Simulation summary

At the GW (G0W0@HSE06) level, SnHgS2 (P3m1) shows a computed band gap of 1.16 eV. According to vdW-DF-cx, Sr2Ir2AlSi (P4mm) (-1.5% biaxial strain in the (001) plane) has a computed band gap of 0.00 eV. In the lab, Sn2S3 (Pnma) shows a band gap of 1.1 eV (single crystal, XPS and inverse photoemission). According to optPBE-vdW, Sn2S3 (C2/m) has a computed band gap of 0.00 eV. According to DFT-HSE06, Ba2SrIn2As2P2 (Cm) has a computed band gap of 0.99 eV. At the DFT-HSE06 level, GaAl4N5 (I-4) shows a computed band gap of 4.59 eV. At the DFT-PBEsol level, ScHf2N3 (P-3m1) shows a computed band gap of 0.00 eV. According to HSEsol, CoSnF6 (R-3) has a computed band gap of 3.97 eV. At the DFT (LDA) level, Cs3KH4 (Cmmm) shows a computed band gap of 1.40 eV.